Calculated properties

We ran HSE06 on CsCuF$_4$ (space group I4/mcm) and found that its computed minimum direct band gap is 3.25 eV.
When NaCrTe$_2$ (space group P$\bar{3}$m1) is calculated with r2SCAN+rVV10, the minimum CB to CB+1 separation ΔE$_{min}$ around the CBM is 0.27 eV and the minimum VB1–VB2 splitting over states near the VBM is 0.00 eV.
We ran r2SCAN+rVV10 on Li$_2$Hg$_2$Te$_3$ (space group Imm2) and found that its heat of formation is -0.4 eV per atom.
We ran r2SCAN on TaRh$_2$B$_2$ (space group P3$_1$) and found that its volume is 11 Å3/atom.
When Li$_2$(BH$_4$)Cl (space group I4$_1$/a) is calculated with BSE on r2SCAN, the Li K-edge linear dichroism is 5.1 Mb and the BSE core-exciton binding energy of the first Li K-edge peak is 1.9 eV.
We ran anisotropic Eliashberg theory in PBEsol on ThPd$_5$ (space group Cmmm) and found that its critical temperature within the anisotropic Migdal–Eliashberg formalism is 0.0 K.
We ran r2SCAN on ZnTiF6 (space group Fm-3m) (remark: without LO-TO splitting) and found that its highest-frequency Γ mode without LO–TO splitting is 682 cm-1.
When LiCu$_3$O$_2$ (space group Pccm) is calculated with HSE06, the computed minimum direct band gap is 2.27 eV, the ρ$_{calc}$ is 5.60 g cm⁻³ and the energy relative to competing phases is 19 meV atom⁻¹.
We ran r2SCAN on KBi2SbO6 (space group R3) and found that its heat of formation is -1.5 eV per atom.
When tritellurium dichloride (space group P2$_1$/c) is calculated with r2SCAN+D4, the magnetic moment per atom is 0.0 μ_B/atom.
We ran r2SCAN on LiNiSb (space group R$\bar{3}$m) and found that its average C$_{abs}$/V of a small sphere in water (λ = 700–1350 nm) is 7.7 μm² per μm³ and its average C$_{abs}$/V of a small sphere in water (λ = 400–700 nm) is 31.9 μm² per μm³.
When C40 NbSi2 (space group P6222) is calculated with r2SCAN+rVV10, the magnetic moment per atom is 0.0 μ_B/atom.
We ran r2SCAN on CuTeCl (space group Cmcm) and found that its ρ$_{calc}$ is 4.86 g cm⁻³, its energy relative to competing phases is 91 meV atom⁻¹ and its cohesive energy is 2.84 eV per atom.
When KBr2(ClO2) (space group C2) is calculated with GW (G0W0@r2SCAN), the computed band gap E$_g$ is 2.9 eV.
When CsSnSiH (space group P3m1) is calculated with HSE06, the computed minimum direct band gap is 1.47 eV and the ρ$_{calc}$ is 4.16 g cm⁻³.
When CaZn$_2$ (space group Imma) is calculated with r2SCAN+rVV10, the ρ$_{calc}$ is 4.66 g cm⁻³, the energy relative to competing phases is -34 meV atom⁻¹, the cohesive energy is 2.17 eV per atom and the density of states at the Fermi level is 0.46 per eV per atom.
When Ag$_2$InRhF$_8$ (space group P$\bar{1}$) is calculated with r2SCAN+rVV10, the ρ$_{calc}$ is 5.98 g cm⁻³ and the cohesive energy is 3.77 eV per atom.
When KTi2N3 (space group P-3m1) is calculated with PBEsol, the computed band gap E$_g$ is 0.9 eV.
When AgCd$_2$InS$_4$ (space group Pmn2$_1$) is calculated with r2SCAN, the heat of formation is -0.7 eV per atom.
We ran r2SCAN on PbGeS$_3$ (space group Pnma) and found that its static ε$_r$ is 31.
When AuBe5-type ZrCu$_5$ is calculated with r2SCAN, the heat of formation is -0.1 eV per atom.
When In$_3$AsSe$_3$ (space group Amm2) is calculated with r2SCAN, the heat of formation is -0.6 eV per atom.
When YAgTe2 (space group P3m1) is calculated with r2SCAN+rVV10, the magnetic moment per atom is 0.0 μ_B/atom.
When DyRhBi (space group P$\bar{6}$2m) is calculated with r2SCAN, the heat of formation is -0.8 eV per atom.
We ran r2SCAN+rVV10 on ScAl$_3$C$_3$ (space group R3m) and found that its volume is 12 Å3/atom. When ScAl3C3 (P63/mmc) is measured, the volume is 11.68 Å³/atom (diffraction).
We ran r2SCAN on MgIrSb (space group F$\bar{4}$3m) and found that its optical transmission window width above the lowest-energy plasmon is 0.00 eV, its width of the energy window where the principal components of Re ε differ in sign is 0.00 eV, its C* is 4, its color coordinate L* is 74, its a* is -2 and its CIELAB yellow-blue coordinate b* is -3.
We ran r2SCAN on Li2ScAl (space group Fm-3m) and found that its highest Γ-point phonon frequency without LO–TO splitting is 420 cm-1, its min. optical phonon freq. is 216 cm-1 and its rms vibrational wavenumber is 308 cm-1.
When chalcopyrite CdSnP2 (space group I-42d) is calculated with HSE06+D3, the computed band gap E$_g$ is 1.4 eV. In experiments on it, the band gap is 1.17 eV (chalcopyrite, 298 K, direct).
When ScVN$_2$ (space group P6$_3$/mmc) is calculated with HSE06, the computed band gap E$_g$ is 0.6 eV.
We ran r2SCAN on YSbSe (space group P4/nmm) and found that its heat of formation is -1.5 eV per atom.
When BaSrTiO$_4$ (space group I4mm) is calculated with a learned potential, harmonic, on a structure that the potential relaxed and DFT didn't, the MLIP-predicted lowest ω$_{opt}$(Γ) (< 0 if imaginary) is 47 cm-1, the highest Γ-point phonon frequency without LO-TO splitting (machine-learning potential) is 566 cm-1, the lowest phonon frequency at cell-doubling wavevectors from a machine-learning potential (negative if imaginary) is 33 cm-1, the largest imaginary phonon frequency from a machine-learning potential (given as negative, 0 if none) is 0 cm-1, the maximum phonon frequency (machine-learning potential) is 790 cm-1 and the first moment of the normalised phonon DOS from a machine-learned potential is 293 cm-1.
We ran r2SCAN on NaNbMoO$_6$ (space group P1) and found that its ρ$_{calc}$ is 4.40 g cm⁻³.